Simulation summary

Cd₂Zn₃Se₄Te (Imm2), (100) surface, 8.5 Å thin film | Stillinger-Weber (force field) | surface energy γ: 0.78 J m-2
HfZrGeSiO8 (I-4) | MACE-MPA-0 (machine-learned potential) | compression modulus: 217 GPa
HfMoCN (P3m1), (11-20) surface, 6.0 Å film | DFT-r2SCAN (remark: doubtful: it includes the strain energy of another functional's geometry) | surface energy γ: 2.72 J m-2
PtIr (R3̄m), (112̄0) surface, 9.6 Å thin film | PET-OMAD-S (machine-learned potential) | surface energy γ: 2.62 J m-2
RuO₂ (P4₂/mnm), tin dopant on a ruthenium site, 1 of 8 replaced | DFT-PBEsol | density of states within about 0.4 eV of the Fermi energy: 0.630 states/eV per atom
Mg₂Zn₂SiGeO₈ (Cm) | DFT-r2SCAN | ρ_calc: 4.492 g/cc | ⟨d_NN⟩: 1.805 Å | lattice parameter along the a axis: 10.35 Å | b: 5.966 Å | c: 4.888 Å | conventional-cell β: 90.17 °
ZrTaNb₂N₄ (P3m1), with -2.4% equibiaxial strain applied parallel to (0001) | DFT (LDA) (remark: doubtful) | c: 11.13 Å
alpha-GeSe (Pnma), atomically thin sheet, 4-layer | rev-vdW-DF2 | electron affinity (EA): 3.89 eV [observed: GeSe (Pnma): electron affinity = 4.27 eV (ionisation energy less the band gap)]
W (Im3̄m), (110) surface, 4.5 Å thin film | DFT-PBEsol | calculated band gap: 0.00 eV [observed: bulk W (Im-3m): band gap = 0 eV (a metal, no gap)]
stishovite (SiO2) (P42/mnm) | DFT-PBEsol | E_f: -2.73 eV atom⁻¹ [observed: formation enthalpy = -3.0207 eV/atom (stishovite, 298 K)]
MnP-type NiGe, (010) surface, 7.0 Å thin film | DFT (LDA) | density of states within about 0.4 eV of the Fermi energy: 0.497 states/eV per atom
hcp Co (P63/mmc), (0001) surface, 14.1 Å film | DFT-PBE | surface energy γ: 2.14 J m-2 [observed: Co (β (HCP), P63/mmc): mean surface energy = 2.1 J/m²]